(1 1 0) Ag4Sc5Zn surface in P4/mmm, slab thickness = 4.8 Å
functional: r2SCAN+D3(BJ)
density of states within about 0.2 eV of the Fermi level: 1.190 states/eV per atom

(0001) CaCu3Mg3 surface in P63/m, slab thickness = 10.6 Å
functional: SG4
computed band gap: 0.0 eV

HfNi4Rh in F-43m
functional: optB86b-vdW
density of states within about 0.4 eV of the Fermi level: 1.411 states/eV per atom

BiGaPd2Ti2 in I-42d, neutral Ti_Bi center, simulation box of 24 atoms
functional: hybrid DFT (HSE06)
computed widest gap near the Fermi level: 0.477 eV
computed gap between filled and empty levels: 0.000 eV

B4Co3Fe in Pm, Ga_Co center (site 1 of 3), substituted fraction x = 1/12
functional: DFT (r2SCAN)
lattice constant a: 3.922 Å
lattice constant b: 3.005 Å
lattice constant c: 5.303 Å
mean distance from the doped site to its 7 nearest neighbours: 2.244 Å
change in volume per atom: 1.730 %

Fe2P2O7 in C2/m, (010) surface, 11.9 Å film
functional: DFT (PBEsol)
remark: doubtful: the cells may differ in a second way, such as a distortion that only some of them made, so their differences needn't come from the stated change
surface energy: 0.4 J/m²

Fe2Mn in P-3m1
functional: vdW-DF2
density of states within about 0.4 eV of the Fermi level: 1.157 states/eV per atom
spin polarisation near the Fermi level: 43.58 %
largest spin moment on one atom: 2.027 μB

C4Ge7Si5 in P1, P_C center (site 1 of 4), substituted fraction x = 1/8
functional: r2SCAN+SOC
density of states within about 0.4 eV of the Fermi level: 0.148 states/eV per atom

OSiY in R-3m, neutral Va_Si center, simulation box of 24 atoms
functional: hybrid DFT (HSE06)
computed gap between filled and empty levels: 0.000 eV

CoHf5In2Zr in Amm2
functional: PET-OMat-S (machine-learned potential)
bulk modulus: 102 GPa

Fr2ZnF4 in I4/mmm, Cl substituting for F (next to 1 Zn), 1 in 20
functional: r2SCAN+D3(BJ)
remark: doubtful: it includes the strain energy of another functional's geometry
substitution energy: 2.1 eV

stannite copper cadmium tin sulfide, Mn_Cu center, substituted fraction x = 1/8
functional: hybrid DFT (HSE06)
remark: doubtful: the moment doesn't fit the electron count, so bands are partly filled on this k-mesh
computed widest gap near the Fermi level: 0.873 eV
computed gap between filled and empty levels: 0.000 eV
net spin moment of the cell: 4.75 μB
largest spin moment on one atom: 4.430 μB
experimental value: undoped Cu2CdSnS4 (I-42m): band gap 1.45 eV

(1 0 0) Ag3Cl4Li surface in I-42m, slab thickness = 8.7 Å
functional: hybrid DFT (HSE06)
surface energy: 0.3 J/m²

Sb2Sc6W in P31m, Mg_Sc center (11-fold site), substituted fraction x = 1/18
functional: rev-vdW-DF2
remark: doubtful: it includes the strain energy of another functional's geometry
substitution energy: 0.9 eV

(1 1 0) RuTiV2 surface in F-43m, slab thickness = 10.6 Å
functional: DFT (LDA)
work function: 4.3 eV

YCo2BGe in I4mm, (100) surface, 7.4 Å film
functional: optB88-vdW
work function: 3.5 eV

(0001) Ag3Al4 surface in R-3m, slab thickness = 15.2 Å
functional: MACE-MPA-0 (machine-learned potential)
surface energy: 0.7 J/m²

Ba2PtCuZn6 in R-3m, Cd substituting for Zn, 1 in 18
functional: DFT (r2SCAN)
density of states within about 0.4 eV of the Fermi level: 0.481 states/eV per atom

C3Nb3TaW2 in P3m1, neutral Ta_W center (site 1 of 2), 36-atom supercell, referenced to the pure elements
functional: BLYP
remark: doubtful: it includes the strain energy of another functional's geometry
formation energy: -0.7 eV

Co7Pd3 in P-6m2
functional: MACE-MPA-0 (machine-learned potential)
elastic constant C44: 67.06 GPa
Poisson's ratio (Hill average): 0.306

RhSr2 in Fm-3m
functional: SevenNet-l3i5 (machine-learned potential)
volume: 33 Å³ per atom

CN3Nb3Ti in Pm-3m, Si_C center, substituted fraction x = 1/4
functional: DFT (r2SCAN)
lattice constant a: 4.449 Å
mean distance from the doped site to its 6 nearest neighbours: 2.409 Å
change in volume per atom: 3.882 %

NbW4 in C2/m, (110) surface, 12.7 Å film
functional: DFT (r2SCAN)
work function: 4.5 eV

tin disulfide in Fd-3m, Mg_Sn center, dopant: Mg, 6.25%
functional: DFT (r2SCAN)
lattice constant a: 10.45 Å
mean distance from the doped site to its 6 nearest neighbours: 2.606 Å
change in volume per atom: 0.240 %